{"compound": "Sr(IO3)2·H2O", "space_group": "P2_1/c, No. 14", "system": "(11-1) surface", "method": "r2SCAN", "surface energy per unit area [J/m2]": 0.3}
{"compound": "Y5Pd2Al3", "space_group": "Cmcm", "method": "phonons alone in r2SCAN, at 300 K", "r2SCAN electron mean free path at 300 K [nm]": 2.8}
{"compound": "ordered Mg0.2Hg0.8Te", "space_group": "I-4m2, No. 119", "method": "r2SCAN+rVV10", "atomic volume [Å³/atom]": 34}
{"compound": "In2CuAsS2", "space_group": "I-4m2, No. 119", "method": "HSE06", "atomic volume [Å³/atom]": 24}
{"compound": "ordered Hg0.25Zn0.75O", "space_group": "Pmn2_1, No. 31", "system": "(010) surface", "method": "r2SCAN", "IP [eV]": 5.9}
{"compound": "Ir3Ti4", "space_group": "I4/mmm, No. 139", "method": "r2SCAN", "B0 [GPa]": 213}
{"compound": "Pt2Si", "space_group": "I4/mmm, No. 139", "system": "(213) surface", "method": "r2SCAN", "surface energy per unit area [J/m2]": 1.5}
{"compound": "Mn3Pt12Ga", "space_group": "Im-3m", "method": "PBEsol", "phonon-limited electrical resistivity at 300 K in the lowest-resistivity direction [μΩ-cm]": 12.42, "mean spin polarisation of the phonon-limited current [%]": 45, "magnitude of the mean spin polarization P of the phonon-limited conductivity [%]": 45, "largest phonon-limited transport spin polarisation along any direction [%]": 45}
{"compound": "AgAsSe", "space_group": "Pnma, No. 62", "method": "r2SCAN", "E_form [eV/atom]": -0.1}
{"compound": "Hf3O3N2", "space_group": "Cmcm, No. 63", "method": "HSE06", "calculated Eg [eV]": 4.6}
{"compound": "BiTeSe4", "space_group": "P2/m", "method": "rev-vdW-DF2", "density ρ [g/cm³]": 6.55, "signed distance to the hull of all other phases (positive above) [meV per atom]": 88, "DOS(EF) [per eV per atom]": 0.49}
{"compound": "Al2Si2O7", "space_group": "C2/c", "method": "Boltzmann equation in r2SCAN", "coherence fraction κC/(κP + κC) at 300 K from r2SCAN BTE calculations [%]": 2.49, "max-to-min anisotropy ratio of the phonon thermal conductivity at 300 K from r²SCAN BTE calculations": 1.20, "300 K lattice thermal conductivity (LTC) in the lowest-κ direction from r2SCAN Boltzmann transport calculations [W/(m K)]": 20.09, "r2SCAN Boltzmann-equation mean phonon linewidth relative to frequency at 300 K [%]": 0.74, "avg. lattice thermal conductivity (LTC) at 300 K with the r2SCAN meta-GGA [W/(m K)]": 21.81}
{"compound": "Al2MgCa2Si3O12", "space_group": "P-1, No. 2", "method": "r2SCAN", "B0 [GPa]": 132}
{"compound": "A-site-ordered perovskite Fe4Cu3NdO12", "method": "r2SCAN", "density ρ [g/cm³]": 6.36, "signed distance to the hull of all other phases (positive above) [meV per atom]": -9, "DOS(EF) [per eV per atom]": 0.16}
{"compound": "TaCa3N3", "space_group": "Cmcm, No. 63", "method": "HSE06", "calculated Eg [eV]": 1.2}
{"compound": "Mg5SeS4", "space_group": "I4/mmm", "system": "(114) surface", "method": "r2SCAN", "surface energy per unit area [J/m2]": 0.6}
{"compound": "orthorhombic SrSnO3", "space_group": "Pnma", "method": "r2SCAN", "lattice contribution to the thermal conductivity along a at 300 K (Boltzmann transport, r2SCAN functional) [W/(m K)]": 4.96, "b-axis κl at T = 300 K obtained by solving the BTE with the r²SCAN functional [W/(m K)]": 5.03, "κL,c(300 K) from DFT (r2SCAN) + phonon BTE [W/(m K)]": 4.81, "cutoff MFP giving half of the total lattice thermal conductivity at 300 K by the BTE with the r2SCAN meta-GGA [nm]": 28.3, "mean κ_lat at 300 K with no phonon–isotope scattering (r2SCAN phonon BTE) [W/(m K)]": 4.97, "four-phonon contribution to the total scattering rate of heat-carrying phonons at 300 K (BTE, r2SCAN) [%]": 10.3, "experiment": "thermal conductivity = 4.5 W/(m K) (polycrystal, 295 K)"}
{"compound": "SnCu2La2", "space_group": "P4/mbm, No. 127", "method": "r2SCAN, from the optical spectrum", "free-carrier plasma frequency ωp [eV]": 3.21}
{"compound": "Al2SiTe", "space_group": "I-42d, No. 122", "method": "AMSET without the carriers' screening of phonons (r2SCAN's bands fitted to HSE06's, with spin-orbit coupling)", "ratio of POP to total scattering rate for holes in the pristine crystal at T = 900 K [%]": 84, "best-to-worst-axis S²σ ratio at 900 K from AMSET, at the hole concentration that maximises the best-axis S²σ": 1.1, "doping-optimised p-type AMSET power factor along the most favourable axis at 900 K [μW/(cm K²)]": 44.4, "AMSET-predicted p-type electrical conductivity at a carrier density of 10¹⁹ cm⁻³ and T = 900 K [S/cm]": 45, "μh (p = 10¹⁹ cm⁻³, 900 K, AMSET) [cm²/(V s)]": 28}
{"compound": "LaSF", "space_group": "P4/nmm", "system": "temperature: 300, grain: 20, mass of: S, mass: 127.6", "method": "Boltzmann equation in the hybrid HSE06, with S's mass set to 127.6", "average lattice thermal conductivity at 300 K from the Boltzmann transport equation (HSE06, mass of one element changed) [W/(m K)]": 4.25, "largest eigenvalue of the κl tensor at 300 K (Peierls–Boltzmann equation, HSE06, mass of one species rescaled) [W/(m K)]": 4.57, "smallest eigenvalue of κ_lat (HSE06, phonon BTE, T = 300 K, one element's mass altered) [W/(m K)]": 3.62, "lattice thermal conductivity anisotropy ratio κ_max/κ_min at 300 K (BTE, HSE06, one element's mass changed)": 1.26, "average isotopically pure lattice thermal conductivity at 300 K (BTE, HSE06, atomic mass of one element changed) [W/(m K)]": 4.28, "average fractional linewidth Γ/ω at T = 300 K from the HSE06 phonon BTE with a fictitious mass for one atomic species [%]": 2.38}
{"compound": "Hf2Sc3Sb3", "space_group": "P6_3/mcm, No. 193", "method": "r2SCAN+rVV10", "modulus of elasticity in shear [GPa]": 53, "Young's modulus E [GPa]": 134}
{"compound": "MnAl2Si", "space_group": "P21/c", "method": "r2SCAN", "atomic volume [Å³/atom]": 15}
{"compound": "Pd5MgTe", "space_group": "P4/mmm, No. 123", "system": "(100) surface", "method": "PBEsol", "surface energy per unit area [J/m2]": 1.4}
{"compound": "ZnK4P2", "space_group": "R-3m, No. 166", "method": "HSE06+D3", "calculated Eg (direct) [eV]": 1.88, "density ρ [g/cm³]": 2.10, "signed distance to the hull of all other phases (positive above) [meV per atom]": 5}
{"compound": "ordered Ge0.5Si0.5O2", "space_group": "P3_121, No. 152", "system": "temperature: 300", "method": "r2SCAN", "κL,c(300 K) from DFT (r2SCAN) + phonon BTE [W/(m K)]": 9.41}
{"compound": "Sc6AsSe5", "space_group": "C2/m, No. 12", "method": "r2SCAN", "density ρ [g/cm³]": 4.99, "signed distance to the hull of all other phases (positive above) [meV per atom]": 13, "atomization energy per atom [eV/atom]": 5.10, "DOS(EF) [per eV per atom]": 0.49}
{"compound": "ZnMg2BN3", "space_group": "P6_3/mmc, No. 194", "method": "r2SCAN", "lattice contribution to the thermal conductivity along a at 300 K (Boltzmann transport, r2SCAN functional) [W/(m K)]": 38.89, "b-axis κl at T = 300 K obtained by solving the BTE with the r²SCAN functional [W/(m K)]": 38.89, "κL,c(300 K) from DFT (r2SCAN) + phonon BTE [W/(m K)]": 17.55, "cutoff MFP giving half of the total lattice thermal conductivity at 300 K by the BTE with the r2SCAN meta-GGA [nm]": 47.4, "mean κ_lat at 300 K with no phonon–isotope scattering (r2SCAN phonon BTE) [W/(m K)]": 34.54, "four-phonon contribution to the total scattering rate of heat-carrying phonons at 300 K (BTE, r2SCAN) [%]": 7.9}
{"compound": "ZnErAsO", "space_group": "P4/nmm, No. 129", "method": "r2SCAN+rVV10", "atomic volume [Å³/atom]": 17}
{"compound": "V-phase AlSc2Si2", "method": "r2SCAN", "r2SCAN resistivity of a square wire of width 8 nm at 300 K, including any spin-orbit correction [μΩ-cm]": 45.3, "Drude relaxation time at 300 K (r2SCAN, with any spin-orbit correction) [fs]": 16.5, "Ziman resistivity ρe-ph at T = 77 K (r²SCAN plus SOC correction, if any) [μΩ-cm]": 2.36, "r2SCAN plasma energy including any spin-orbit correction [eV]": 3.33, "temperature coefficient of the phonon-limited resistivity at 300 K [% per K]": 0.408, "maximum-to-minimum directional resistivity ratio from r2SCAN with any spin-orbit coupling correction": 1.20}
{"compound": "A15 CoV3", "system": "(321) surface, without spin polarization", "method": "r2SCAN", "surface energy per unit area [J/m2]": 3.3}
{"compound": "orthorhombic VBaS3", "space_group": "Cmc2_1, No. 36", "system": "(111) surface", "method": "r2SCAN", "remark": "may be polar", "surface energy per unit area [J/m2]": 0.5}
{"compound": "Hf2GeAs3", "space_group": "P-4m2, No. 115", "system": "wavelength: 633, thickness: 10", "method": "r2SCAN, for the best-conducting or the mean polarisation", "remark": "above a zero of ε1 at 1.65 eV that is too damped to count", "lowest plasmon energy for the most conductive or the average polarisation [eV]": 19.36}